DFT results

At the PBEsol level, Pb2Sn2MgS5 in R3m shows a cell volume per atom of 23.3 A^3/atom.
According to PBEsol, Ba2IrO6 in Fm-3m, no. 225 (+1.5% equibiaxial strain in (110)) has a cell volume per atom of 14.9 A^3/atom.
According to PBEsol, Cd2HgPbSe4 in Fmm2, no. 42 has a cell volume per atom of 30.9 A^3/atom.
At the r2SCAN level, SrGeS2 in P4/mmm shows a cell volume per atom of 24.1 A^3/atom.
According to HSE06, Ba2ZnF6 in I4/mmm has a cell volume per atom of 15.4 A^3/atom.
According to r2SCAN, Cr2NbO8Ti in C222, no. 21 (under an applied pressure of 1.5 GPa) has a cell volume per atom of 11.4 A^3/atom.
At the r2SCAN level, CoIrHf3Si4 in Cm shows a cell volume per atom of 15.6 A^3/atom.
According to LDA, Ni2Sb2SrZr in R3m, no. 160 has a cell volume per atom of 20.6 A^3/atom.
At the PBEsol level, As4GaIn3 in Amm2, no. 38 shows a cell volume per atom of 28.3 A^3/atom.
According to rev-vdW-DF2, Pt3Se6Te2V in P3m1, no. 156 (-1% [11-20] uniaxial strain) has a cell volume per atom of 21.8 A^3/atom.
According to SevenNet-l3i5 (machine-learned potential), tin ditelluride in Fd-3m, no. 227 has a cell volume per atom of 35.5 A^3/atom.
At the rVV10 level, C4Se6 in P21/c (at 2 GPa) shows a cell volume per atom of 20.3 A^3/atom.
At the PBEsol level, Ba4HgPb2 in R-3m, no. 166 shows a cell volume per atom of 41.4 A^3/atom.
At the r2SCAN+D3(BJ) level, C3H6N8O6 in P-1, no. 2 (under an applied pressure of 2 GPa) shows a cell volume per atom of 8.8 A^3/atom. When C3H6N8O6 (P-1) at ambient pressure is measured, the volume is 10.13 Å³/atom (298 K, diffraction).
According to PET-OMat-S (machine-learned potential), CoGaO6Sr in P312, no. 149 has a cell volume per atom of 13.3 A^3/atom.
According to r2SCAN, magnesium orthostannate in I-42d, no. 122 has a cell volume per atom of 13.2 A^3/atom.
At the PBEsol level, L12-ordered CoPt3 shows a cell volume per atom of 14.0 A^3/atom. In experiments on it, the volume is 14.06 Å³/atom (diffraction).
According to SCAN+rVV10, Zr4Se2TeS5 in Cm has a cell volume per atom of 25.1 A^3/atom.
At the EAM (force field) level, Al2Co4MoTa in P4/mmm, no. 123 (+1.5% equibiaxial strain in (001)) shows a cell volume per atom of 13.8 A^3/atom.
According to PBEsol, Bi6LuY5 in C2/m, no. 12 has a cell volume per atom of 30.1 A^3/atom.
According to SevenNet-0 (machine-learned potential), HfWO5 in C2/m (Cm order with 86% unlike pairs) has a cell volume per atom of 14.5 A^3/atom.
According to rVV10, C5H13N3O3 in P-1, no. 2 (-2% equibiaxial strain in (001)) has a cell volume per atom of 8.6 A^3/atom. Experimentally, unstrained C5H13N3O3 (P-1) has a volume of 9.02 Å³/atom (120 K, diffraction).
At the PBEsol level, FeLa in Cmcm, no. 63 (remark: doubtful: it relaxed to a cell whose proportions differ from the given one's by over 8%) shows a cell volume per atom of 22.1 A^3/atom.
At the OFR2 level, CuTa in P4/nmm, no. 129 shows a cell volume per atom of 14.7 A^3/atom.